## KTiTe2 (R3m)
r2SCAN linear response, Monte Carlo results
AFM transition temperature T_N from linear-response J_ij: 221 K

## La2Cu2O5 (C2/c)
r2SCAN linear response, Monte Carlo results
AFM transition temperature T_N from linear-response J_ij: 280 K
lab value: La2Cu2O5 (Pbam): Néel temperature 120 K (by NMR and muon spin relaxation)

## MoF3 (Pnma), transition: Néel
r2SCAN linear response, Monte Carlo results
AFM transition temperature T_N from linear-response J_ij: 136 K
lab value: MoF3 (R-3c): Néel temperature 185 K (NMR)

## Ba3Re2O7 (I4/mmm), transition: Néel
PBE linear response, Monte Carlo results
AFM transition temperature T_N from linear-response J_ij: 728 K

## CoO2 (I-42d)
r2SCAN linear response, Monte Carlo results
AFM transition temperature T_N from linear-response J_ij: 1744 K

## Ac2NiPdO6 (R-3), transition: Néel
r2SCAN linear response, Monte Carlo results
AFM transition temperature T_N from linear-response J_ij: 138 K

## hexagonal NiSe
r2SCAN linear response, Monte Carlo results
AFM transition temperature T_N from linear-response J_ij: 619 K

## KFePdF6 (P42/mmc)
r2SCAN linear response, Monte Carlo results
AFM transition temperature T_N from linear-response J_ij: 569 K